{"formula": "tetragonal La₂N", "sg": "No. 141", "xc": "DFT (PBEsol)", "mean atomic volume [Å3/atom]": 24}
{"formula": "YFe2B2", "sg": "I4/mmm", "xc": "DFT (PBEsol)", "mean atomic volume [Å3/atom]": 12}
{"formula": "tetragonal ThPt₂Al₂", "sg": "No. 139", "xc": "DFT (PBE)", "mean atomic volume [Å3/atom]": 20}
{"formula": "monoclinic RbTl₂In₂Br₅", "sg": "No. 3", "xc": "r2SCAN+rVV10", "mean atomic volume [Å3/atom]": 32}
{"formula": "chalcopyrite CdGeP2", "sg": "I-42d", "xc": "HSE06 hybrid DFT", "mean atomic volume [Å3/atom]": 22, "observed": "volume 22.15 Å³/atom (diffraction)"}
{"formula": "tetragonal LiZnGe", "sg": "No. 129", "xc": "DFT (PBEsol)", "mean atomic volume [Å3/atom]": 16, "observed": "LiZnGe (P-6m2): volume 16.49 Å³/atom (diffraction)"}
{"formula": "hexagonal SrCu", "sg": "No. 194", "xc": "r2SCAN+rVV10", "mean atomic volume [Å3/atom]": 31}
{"formula": "hexagonal NaAuSb", "sg": "No. 194", "xc": "r2SCAN meta-GGA", "mean atomic volume [Å3/atom]": 25}
{"formula": "cubic Sc₃PbC", "sg": "No. 221", "xc": "r2SCAN meta-GGA", "mean atomic volume [Å3/atom]": 19}
{"formula": "PbTiGeO5", "sg": "C2/c", "xc": "r2SCAN meta-GGA", "mean atomic volume [Å3/atom]": 13}
{"formula": "BiAl2Te2", "sg": "P-3m1", "xc": "r2SCAN+D4", "mean atomic volume [Å3/atom]": 34}
{"formula": "rhombohedral RbZn₄AsP₂", "sg": "No. 166", "xc": "r2SCAN meta-GGA", "mean atomic volume [Å3/atom]": 21}
{"formula": "HfP2S7", "sg": "C2", "xc": "r2SCAN+rVV10", "mean atomic volume [Å3/atom]": 26}
{"formula": "monoclinic BeThB₂O₆", "sg": "No. 4", "xc": "r2SCAN meta-GGA", "mean atomic volume [Å3/atom]": 9}
{"formula": "trigonal Ba₃SeS₂", "sg": "No. 164", "xc": "HSE06 hybrid DFT", "mean atomic volume [Å3/atom]": 34}
{"formula": "monoclinic Sb₂O₃", "sg": "No. 11", "xc": "HSE06+D3", "mean atomic volume [Å3/atom]": 16, "observed": "Sb2O3 (Fd-3m): volume 17.17 Å³/atom (diffraction)"}
{"formula": "monoclinic Y₂Ti₃O₉", "sg": "No. 9", "xc": "r2SCAN meta-GGA", "mean atomic volume [Å3/atom]": 12}
{"formula": "tetragonal CsBiO₂", "sg": "No. 99", "xc": "r2SCAN meta-GGA", "mean atomic volume [Å3/atom]": 24}
{"formula": "hexagonal CaNb₂B₆", "sg": "No. 191", "xc": "r2SCAN meta-GGA", "mean atomic volume [Å3/atom]": 10}
{"formula": "orthorhombic LiCdP", "sg": "No. 62", "xc": "r2SCAN meta-GGA", "mean atomic volume [Å3/atom]": 19}
{"formula": "K3BP2", "sg": "P21/c", "xc": "r2SCAN+rVV10", "mean atomic volume [Å3/atom]": 30, "observed": "K3BP2 (C2/c): volume 29.20 Å³/atom (diffraction)"}
{"formula": "tetragonal K₂Zn₂O(SO₄)₂", "sg": "No. 79", "xc": "r2SCAN+rVV10", "mean atomic volume [Å3/atom]": 15}
{"formula": "hexagonal KMgI₃", "sg": "No. 176", "xc": "r2SCAN+rVV10", "mean atomic volume [Å3/atom]": 38}
{"formula": "tetragonal SrCaSb", "sg": "No. 139", "xc": "r2SCAN meta-GGA", "mean atomic volume [Å3/atom]": 35}
{"formula": "hexagonal CaCuAl", "sg": "No. 187", "xc": "r2SCAN meta-GGA", "mean atomic volume [Å3/atom]": 21}
{"formula": "monoclinic ZrTiS₆", "sg": "No. 6", "xc": "HSE06+D3", "mean atomic volume [Å3/atom]": 19}
{"formula": "cubic perovskite RbHgF3", "sg": "Pm-3m", "xc": "r2SCAN meta-GGA", "mean atomic volume [Å3/atom]": 19, "observed": "volume 17.86 Å³/atom (diffraction)"}
{"formula": "RaOs4Sb12", "sg": "Im-3", "xc": "r2SCAN meta-GGA", "mean atomic volume [Å3/atom]": 25}
{"formula": "tetragonal NaLi₄La₃", "sg": "No. 123", "xc": "r2SCAN meta-GGA", "mean atomic volume [Å3/atom]": 29}
{"formula": "hexagonal Zr₅Pb₃Sb", "sg": "No. 193", "xc": "DFT (PBEsol)", "mean atomic volume [Å3/atom]": 22}
{"formula": "cubic MgNi₂As", "sg": "No. 225", "xc": "r2SCAN meta-GGA", "mean atomic volume [Å3/atom]": 13}
{"formula": "YNi2Be3", "sg": "P6/mmm", "xc": "r2SCAN+rVV10", "mean atomic volume [Å3/atom]": 12}